Calculations on GaAlIn₂P₂As₂ in Fmm2 with PET-MAD-S 1.6+D3(BJ) (machine-learned potential) yield an average volume per atom of 23.8 Å³ per atom.
Calculations on Sn₃Mg₂Ge₃O₈ in Pm with SevenNet-l3i5 (machine-learned potential) yield an average volume per atom of 15.0 Å³ per atom.
Calculations on SnCdPbSe₃ in Cm with PET-OMat-S (machine-learned potential) yield an average volume per atom of 27.3 Å³ per atom.
With PET-MAD-S 1.6 (machine-learned potential), we obtain for W₃NbC₄ in Pm-3m an average volume per atom of 10.6 Å³ per atom.
Calculations on Ru₃Ta in Pm-3m with PBE yield an average volume per atom of 14.8 Å³ per atom.
With r2SCAN, we obtain for GeSb2Se2Te2 in R-3m an average volume per atom of 27.3 Å³ per atom.
Calculations on TiLiKN₂ in P-4m2 with PBE yield an average volume per atom of 15.5 Å³ per atom.
Calculations on BiSbBr6 in C2 with PBE+D3(BJ) yield an average volume per atom of 34.7 Å³ per atom.
With PBEsol, we obtain for ZrHf₂C₂N in P2/m an average volume per atom of 12.1 Å³ per atom.
With PBE, we obtain for Al2Fe2Co in C2/m an average volume per atom of 12.4 Å³ per atom.
Calculations on δ′-NbN in P63/mmc with PBE yield an average volume per atom of 10.7 Å³ per atom. In experiments on it, the volume is 10.55 Å³/atom (diffraction).
Calculations on Na4SeS5 in Cm with PET-OMat-S+D3(BJ) (machine-learned potential) yield an average volume per atom of 20.6 Å³ per atom.
With PBE, we obtain for AlKTe₂ in I4/mcm an average volume per atom of 33.7 Å³ per atom.
Calculations on Sn₂TiHfO₈ in P3m1 with MACE-MPA-0 (machine-learned potential) yield an average volume per atom of 28.8 Å³ per atom.
Calculations on hcp Ru in P63/mmc with PBE yield an average volume per atom of 13.8 Å³ per atom. In experiments on it, the volume is 13.55 Å³/atom (diffraction).
With PBEsol, we obtain for FeSb₂ in Pnnm an average volume per atom of 19.3 Å³ per atom. When it is measured, the volume is 20.32 Å³/atom (diffraction).
Calculations on Bi₃SbSe₃Te₃ in Pm with PET-MAD-S 1.6+D3(BJ) (machine-learned potential) yield an average volume per atom of 31.3 Å³ per atom.
Calculations on TaAgNaSbO₆ in R3 with SevenNet-0 (machine-learned potential) yield an average volume per atom of 12.3 Å³ per atom.
Calculations on CoPd₂Ni in P-6m2 with PET-OMat-S (machine-learned potential) yield an average volume per atom of 13.3 Å³ per atom.
With SevenNet-l3i5 (machine-learned potential), we obtain for InAl₂GaO₆ in R3 an average volume per atom of 10.1 Å³ per atom.
With PET-OMat-S (machine-learned potential), we obtain for Pd5PtGe3 in Amm2 an average volume per atom of 15.6 Å³ per atom.
With PBEsol, we obtain for Ti₂WNbO₈ in Cm (remark: doubtful: the cell isn't fully relaxed) an average volume per atom of 12.3 Å³ per atom.
With MACE-MPA-0 (machine-learned potential), we obtain for Co3Au in Pm-3m an average volume per atom of 12.7 Å³ per atom.
Calculations on NbV₂C₃ in P-3m1 with MACE-MPA-0 (machine-learned potential) yield an average volume per atom of 9.8 Å³ per atom.